Calculated properties

We ran HSE12s on Al4NPAs2 (space group P-42m) and found that its bulk modulus B0 is 102 GPa.
We ran PET-MAD-S 1.6+D3(BJ) (machine-learned potential) on CsRbCd2P2 (space group P4mm) and found that its cell volume per atom is 27.9 Å³/atom.
We ran PET-OMat-S (machine-learned potential) on SnPb3SSe3 (space group Pmm2) and found that its bulk modulus B0 is 41 GPa.
When Sr4Sn4AsP3 (space group Cm) is calculated with GGA-PBEsol, the largest normal-mode wavenumber at the simulation cell's Brillouin-zone center is 341.8 cm-1 and the ΔH_mix relative to SrSnAs (Cmcm) and SrSnP (Cmcm) is 2.277 meV atom⁻¹.
We ran r²SCAN on W2RuCuAl8 (space group P312) and found that its cell volume per atom is 14.6 Å³/atom.
We ran GGA-PBEsol on H4ZnO2Br2 (space group C2/m) and found that its lowest ω_opt(Γ) (< 0 if imaginary) is -102.5 cm-1.
We ran PET-MAD-S 1.6 (machine-learned potential) on ZrTaIr6 (space group P4/mmm) and found that its bulk modulus B0 is 252 GPa.
We ran HSE06+BSE on Rb2CdF2I2 (space group I4/mmm) and found that its exciton binding energy (lowest direct state) is 0.692 eV, its first bright exciton energy EX is 3.027 eV and its n(589 nm) with excitonic effects is 1.982.
Experiment gives SiP (Cmc21) at ambient pressure a volume of 20.64 Å³/atom (293 K, diffraction). We ran rev-vdW-DF2 on SiP (space group R-3m) (under 3 GPa pressure) and found that its cell volume per atom is 19.1 Å³/atom.
Experiment gives InPO4 (Cmcm) a bulk modulus of 97 GPa (powder, synchrotron XRD in a diamond anvil cell). We ran SevenNet-0 (machine-learned potential) on InPO4 (space group I-4) and found that its bulk modulus B0 is 18 GPa.
When Ti6Al3C2N (space group Cm) ((010) plane strained biaxially by +1.2%) is calculated with GGA-PBEsol (remark: without LO-TO splitting), the highest-frequency Γ mode without LO–TO splitting is 695 cm-1.
We ran r²SCAN on MnAg2 (space group P4/nmm) (remark: not the ground state) and found that its magnetic moment per atom is 1.29 μB per atom.
When RhPtNiAl3 (space group P3m1) (-3% biaxial strain in the (0001) plane) is calculated with GGA-PBEsol, the calculated VBM–CBM gap is 0.00 eV.
We ran Hartree-Fock on InGa3Al2Sb6 (space group C222) and found that its cell volume per atom is 31.2 Å³/atom.
We ran r²SCAN-L on TlInCd2F4Cl2 (space group I4mm) (under 1 GPa pressure) and found that its cell volume per atom is 20.8 Å³/atom.
We ran rMS-RPBEl on TiAuZn4 (space group P6/mmm) and found that its calculated VBM–CBM gap is 0.00 eV.